Computed values

* Ti2ZnSn in P4/mmm: DFT-LDA DOS within ~0.2 eV of EF 0.765 states/eV per atom, mean magnitude of the group velocity on the Fermi surface 3.587 10⁵ m/s
* GaAl2P2As in P3m1, +1% [11-20] uniaxial strain: ωB97X calculated lowest direct band-gap energy E_dir 6.992 eV
* B4P2AsSb in P-4m2: optB86b-vdW (remark: without LO-TO splitting) highest Γ-point phonon frequency 732 1/cm
* Tl2PbI4 in C2/m: PET-OMat-S (machine-learned potential) enthalpy of formation -0.78 eV per atom
* Ti2ZnN in P63/mmc, +2.4% uniaxial strain along [1-100]: HSE06 hybrid DFT volume 13.2 Å³ per atom
* TiWCoCu in Pmmm, -1% uniaxial strain along [001]: r2SCAN meta-GGA DOS within ~0.2 eV of EF 0.835 states/eV per atom, mean magnitude of the group velocity on the Fermi surface 3.906 10⁵ m/s
* CsLiOsO4 in I-4: MACE-MPA-0 (machine-learned potential) elastic stiffness constant C44 6.04 GPa, VRH Poisson's ratio 0.333, longitudinal acoustic velocity (polycrystalline average) 2.841 km s⁻¹, transverse sound velocity vt of the polycrystalline aggregate 1.421 km s⁻¹, θD^el 171.0 K
* VPd2Cd in Cmmm: HSEsol volume 14.8 Å³ per atom
* TaSi4C4Sn in P3m1: HSE06 hybrid DFT DOS within ~0.2 eV of EF 0.262 states/eV per atom
* Al2In2P3As in P3m1: DFT (PBEsol) (remark: without LO-TO splitting) highest Γ-point phonon frequency 428 1/cm
* InAl4N2As3 in I-4m2, fixed GaAl4N2As3 cell: M06-SX calculated E_gap 0.00 eV
* ScAl4P5 in I-4: DFT-LDA volume 21.1 Å³ per atom
* PtAg2Cu4 in I4/mmm: r2SCAN+SOC volume 15.1 Å³ per atom
* Y3HfAl8 in P3m1: HSE06 hybrid DFT (remark: doubtful: it includes the strain energy of another functional's geometry) enthalpy of formation -0.54 eV per atom
* K2InBiI4Br2 in P1: DFT (PBEsol) volume 42.5 Å³ per atom
* Ba2SrAg in P4/mmm: r2SCAN meta-GGA DOS within ~0.2 eV of EF 1.011 states/eV per atom, mean magnitude of the group velocity on the Fermi surface 2.940 10⁵ m/s, direction-averaged ωp 2.772 eV, ab-plane unscreened plasma frequency 2.856 eV, unscreened plasma frequency along c 2.596 eV, ρ0λ averaged over transport directions 24.15 10⁻¹⁶ Ω m²
* In7N3Sb4 in R3: r2SCAN meta-GGA (remark: without LO-TO splitting) highest Γ-point phonon frequency 475 1/cm
* PdPt3Ag2S6 in C2/m: r2SCAN+SOC (remark: doubtful) electron effective mass m* 0.27 m_0
* VZnAl2 in I-4m2: HSE06 hybrid DFT enthalpy of formation -0.20 eV per atom
* ZnAu2Sn in Pm: HSE12 DOS within ~0.2 eV of EF 0.267 states/eV per atom, mean magnitude of the group velocity on the Fermi surface 9.985 10⁵ m/s
* Ta2VN3 in Amm2: SevenNet-0 (machine-learned potential) volume 10.4 Å³ per atom
* Ti6Nb3NiPd2 in Cmmm, applied [100]–[001] shear of +2.25%: r2SCAN meta-GGA DOS within ~0.4 eV of EF 0.992 states/eV per atom, strain energy per atom 1.599 meV per atom, shear stress 1.412 GPa
* FeRh4Ge3 in P4/mmm: PET-OMat-S (machine-learned potential) enthalpy of formation -0.27 eV per atom
* CoRh2Ni in I-4m2, fixed CoRh2Pt cell: DFT-LDA magnetic moment 0.79 Bohr magnetons per atom
* AlGaS3 in Cc: DFT (PBEsol) static dielectric constant κ 9.6
* V2CuCS2 in P3m1: PET-OMAD-S (machine-learned potential) bulk modulus B 164 GPa
* WRu2Cu in Fm-3m: vdW-DF2 DOS within ~0.2 eV of EF 1.046 states/eV per atom, mean magnitude of the group velocity on the Fermi surface 3.260 10⁵ m/s
* Cd5Cu in Pmmm: vdW-DF-cx DOS within ~0.2 eV of EF 0.291 states/eV per atom
* CrB-type niobium monoboride, +4.5% equibiaxial strain in (010): r2SCAN meta-GGA lowest zone-centre optic mode frequency (negative when imaginary) 182.8 1/cm
* SnSi3 in Cmcm, -1.5% equibiaxial strain in (100): AM05 volume 22.8 Å³ per atom
* ZrNi2Sn in P63/mmc: DFT (PBEsol) lowest zone-centre optic mode frequency (negative when imaginary) 95.23 1/cm, ab-plane electron-phonon resistivity at room temperature 26.05 μΩ·cm, ρc (phonon-limited, 300 K) 72.49 μΩ·cm, dimensionless electron–phonon coupling λel-ph 0.338, electronic mean free path at room temperature 5.639 nm
* L21 MnRh2Sn: optPBE-vdW volume 15.7 Å³ per atom [measured: volume 15.27 Å³/atom (diffraction)]